Calculated properties

TmPO4 in I41/amd | MS2 (remark: without LO-TO splitting) | highest optical phonon frequency at Γ: 1062 1/cm; vs experiment: highest zone-centre phonon = 1065 cm⁻¹ (single crystal, 295 K, polarised Raman scattering)
B2 CsI, geometry optimized at the r²SCAN+rVV10 level | r2SCAN with spin-orbit coupling, by independent particles and with the shift to HSE06's gap, where absorption reaches 1 per μm | calculated optical gap: 4.73 eV; vs experiment: optical gap = 5.88 eV (9 K, three-photon spectroscopy)
K2Sn2S5 in C2/c | HSE06 | cell length a: 11.177 Å | unit cell dimension b: 7.953 Å | length of lattice vector c: 11.608 Å | β angle: 108.32 °
Cs4Ge(P2Se6)2 in Pca21 | r2SCAN0 | cell length a: 14.820 Å | unit cell dimension b: 7.767 Å | length of lattice vector c: 24.930 Å; vs experiment: a = 14.327, b = 7.62, c = 24.63 Å (293 K, diffraction, on the paper's own axes)
Ru2VGe in Fm-3m | SCAN | cell volume per atom: 13.2 A^3/atom
ZnTe in F-43m | r2SCAN | G (polycrystalline average): 25.3 GPa | E_iso: 64.9 GPa | Poisson's ratio of a randomly oriented polycrystal: 0.283 | C11: 71.9 GPa | C12: 38.9 GPa | C13: 38.9 GPa; vs experiment: shear modulus = 23.5 GPa, Young's modulus = 61 GPa (literature aggregate value), Poisson's ratio = 0.31, C11 = 71.3 GPa (300 K), C12 = 40.9 GPa (cubic)
Mn5Si3O12 garnet | HSEsol | calculated lowest direct bandgap: 2.82 eV
ferberite (FeWO4) | revTPSS | cell length a: 4.689 Å | unit cell dimension b: 5.709 Å | length of lattice vector c: 4.927 Å | β angle: 89.28 °; vs experiment: a = 4.742, b = 5.716, c = 4.971 Å (single crystal, 300 K, single-crystal XRD, on the paper's own axes)
Na2In2GeSe6 in Cc | PBE0 | calculated lowest direct bandgap: 3.16 eV; vs experiment: band gap = 2.47 eV (powder, UV-vis-NIR diffuse reflectance)
rock-salt MgO | BLYP | calculated lowest direct bandgap: 4.60 eV; vs experiment: band gap = 7.7 eV (direct, optical)
orthorhombic CsPbBr3 in Pnma | PBE | C33: 20.7 GPa | C44: 5.1 GPa | C66: 6.1 GPa
D024 TiNi3 | vdW-DF3-opt2 | cell length a: 5.066 Å | length of lattice vector c: 8.264 Å; vs experiment: a = 5.1, c = 8.31 Å (D0_24)
CeVO4 in I41/amd | r2SCAN+D3 | bulk elastic modulus: 111 GPa; vs experiment: bulk modulus = 125 GPa (zircon, powder, 300 K, high-pressure synchrotron XRD)
PrAlO3 in R-3c | vdW-DF3-opt2 | formation enthalpy: -3.51 eV atom⁻¹
CsLu7S11 in Cmce | HSEsol | calculated lowest direct bandgap: 2.79 eV
Ce3Pd3Bi4 in I-43d | PBE+D3 | cell length a: 9.919 Å; vs experiment: a = 10.058 Å (cubic Y3Sb4Au3 type, XRD)
reedmergnerite (NaSi3BO8) | PBE+D3 | calculated bandgap energy: 5.28 eV
EuIrGe3 in I4mm | revPBE (remark: in its own antiferromagnetic order) | magnetic moment per atom: 0.00 Bohr magnetons per atom; vs experiment: saturation moment per atom = 1.4 μB (single crystal, in a saturating field, high-field magnetization)
VCo3 in P63/mmc | r2SCAN | magnetic moment per atom: 0.47 Bohr magnetons per atom
Pb4FeSb6S14 in P21/c | PBEsol | formation enthalpy: -0.37 eV atom⁻¹
rock-salt NaI | PBE0 | calculated bandgap energy: 5.33 eV; vs experiment: band gap = 5.8 eV
Na7Co2O6 in C2/c | vdW-DF3-opt2 (remark: in its own antiferromagnetic order) | magnetic moment per atom: 0.00 Bohr magnetons per atom
LaSbS2Br2 in P2_1/c, geometry optimized at the r²SCAN+rVV10 level | PBE0 | calculated bandgap energy: 3.68 eV
Na2Mg(CO3)2 in R-3 | BLYP | bulk elastic modulus: 58 GPa; vs experiment: bulk modulus = 68.6 GPa (single crystal, synchrotron single-crystal XRD in a diamond-anvil cell)
La5Ge3 in P6_3/mcm | LAK | magnetic moment per atom: 0.11 Bohr magnetons per atom
half-Heusler HfCoSb | PBE+U | C33: 272 GPa | C44: 73.5 GPa | C66: 73.5 GPa
Nd4InSbS9 in P4_32_12 | PBEsol (remark: 4f levels left out) | calculated bandgap energy: 2.05 eV; vs experiment: Nd4InSbS9 (tetragonal): band gap = 2.12 eV
B1 SrSe | PBE | cell volume per atom: 31.3 A^3/atom; vs experiment: volume = 30.23 Å³/atom (diffraction)
delta-CsPbI3 | revTPSS | cell volume per atom: 46.9 A^3/atom; vs experiment: volume = 47.46 Å³/atom (295 K, diffraction)
HgCl2 in Pnma | BLYP (remark: it relaxed far from the starting structure) | cell length a: 24.055 Å | unit cell dimension b: 7.266 Å | length of lattice vector c: 4.386 Å; vs experiment: a = 12.735, b = 5.963, c = 4.325 Å (diffraction, on the paper's own axes)
defect chalcopyrite ZnGa2Se4 in I-4 | B3LYP | calculated lowest direct bandgap: 2.51 eV; vs experiment: band gap = 2.2 eV (defect chalcopyrite, 298 K, approximate)
Sm2Mn3Sb4S12 in C2/m | revTPSS (remark: in its own antiferromagnetic order; 4f moments left out) | magnetic moment per atom: 0.00 Bohr magnetons per atom